Cs6Cl5Br (Cmmm) was studied in GGA-PBEsol, where its enthalpy of formation equals -1.99 eV/atom.
Measurements on GeO (phase not stated) find a formation enthalpy of -62.6 kcal/mol (298.15 K, brown form). germanium monoxide (Cmc21) was studied in LDA, where its enthalpy of formation equals -1.17 eV/atom.
Within r²SCAN, SbB2N3 (C2/m) (remark: doubtful: it includes the strain energy of another functional's geometry) is found to have an enthalpy of formation of -0.42 eV/atom.
CdPbSSe (R3m) was studied in GGA-PBE, where its enthalpy of formation equals -0.51 eV/atom.
As measured, GeSe (Pnma) has a formation enthalpy of -50.3 kJ/mol (298.15 K). Within LDA, germanium selenide (P63/mmc) is found to have an enthalpy of formation of -0.17 eV/atom.
CePbCuO4 (I4mm) was studied in LAK (remark: doubtful: it includes the strain energy of another functional's geometry), where its enthalpy of formation equals -2.22 eV/atom.
Within r²SCAN+rVV10, Cu3Au2Ag3Sn4 (P2/m) (remark: doubtful: it includes the strain energy of another functional's geometry) is found to have an enthalpy of formation of 0.07 eV/atom.
Within r²SCAN, NaLiTaNbO6 (R3) is found to have an enthalpy of formation of -2.83 eV/atom.
Within vdW-DF-cx, InB7P8 (P-6m2) (remark: doubtful: it includes the strain energy of another functional's geometry) is found to have an enthalpy of formation of 0.30 eV/atom.
Within GGA-PBEsol, ZrVSi2 (Pmmm) is found to have an enthalpy of formation of -0.42 eV/atom.
Within PET-OMat-S (machine-learned potential), Pt3In3BC (Amm2) is found to have an enthalpy of formation of 0.25 eV/atom.
ScAlN2 (R-3m) was studied in MACE-MPA-0+D3(BJ) (machine-learned potential), where its enthalpy of formation equals -1.71 eV/atom.
Within PBE+D3(BJ), InGa3Se3S (P3m1) is found to have an enthalpy of formation of -0.55 eV/atom.
Y3Sc4N7 (C2/m) was studied in PW91 (remark: doubtful: it includes the strain energy of another functional's geometry), where its enthalpy of formation equals -1.83 eV/atom.
GaAlS3 (Pmn21) was studied in GGA-PBEsol, where its enthalpy of formation equals -0.75 eV/atom.
Within PET-MAD-S 1.6 (machine-learned potential), Hf8Si7Ge (C2/m) (remark: doubtful: it relaxed to a cell whose proportions differ from the given one's by over 8%) is found to have an enthalpy of formation of -0.47 eV/atom.
Cd3HgTe4 (R3m) was studied in rev-vdW-DF2, where its enthalpy of formation equals -0.30 eV/atom.
In the lab, Co2Si (Pnma) shows a formation enthalpy of -123 kJ/mol (give or take 0.021, at 298 K, by Knudsen effusion mass spectrometry). Within r²SCAN, dicobalt silicide (P63/mmc) is found to have an enthalpy of formation of -0.23 eV/atom.
SiGe5C2 (P3m1) was studied in MACE-MPA-0 (machine-learned potential) (remark: doubtful: it includes the strain energy of another functional's geometry), where its enthalpy of formation equals 0.96 eV/atom.
Within PET-OMat-S (machine-learned potential), Sb4N5 (I4/m) is found to have an enthalpy of formation of 0.76 eV/atom.
ScGe2InTe5 (P3m1) was studied in r²SCAN (remark: doubtful: it includes the strain energy of another functional's geometry), where its enthalpy of formation equals -0.49 eV/atom.
PtNi3Ge4 (Pm) was studied in GGA-PBE, where its enthalpy of formation equals -0.34 eV/atom.
Sc4InN5 (R-3m) was studied in PET-MAD-S 1.6 (machine-learned potential), where its enthalpy of formation equals -1.77 eV/atom.
Within LDA, BAl7N8 (Cm) (remark: doubtful: it includes the strain energy of another functional's geometry) is found to have an enthalpy of formation of -1.65 eV/atom.
Hf2Ta3V2C7 (R3m) was studied in GGA-PBE (remark: doubtful: it includes the strain energy of another functional's geometry), where its enthalpy of formation equals -0.71 eV/atom.
A two-dimensional (2D) nanosheet of ScSbSTe2 was studied in PET-OMat-S (machine-learned potential), where its enthalpy of formation equals -0.83 eV/atom.
GeHf2O6 (C222) was studied in optB88-vdW (remark: doubtful: it includes the strain energy of another functional's geometry), where its enthalpy of formation equals -2.87 eV/atom.
Within PET-OMAD-S (machine-learned potential), InGaPSb (P3m1) is found to have an enthalpy of formation of -0.12 eV/atom.
Within r²SCAN, CSi5 (P3m1) is found to have an enthalpy of formation of 0.26 eV/atom.
Ba2ZrSnO6 (P4/mmm) was studied in GGA-PBEsol, where its enthalpy of formation equals -2.85 eV/atom.
Within r²SCAN+rVV10, HfSnSSe3 (P3m1) is found to have an enthalpy of formation of -1.03 eV/atom.
As measured, PtO2 (phase not stated) has a formation enthalpy of -133.3 kJ/mol. Within vdW-DF-cx, beta-platinum dioxide is found to have an enthalpy of formation of -0.76 eV/atom.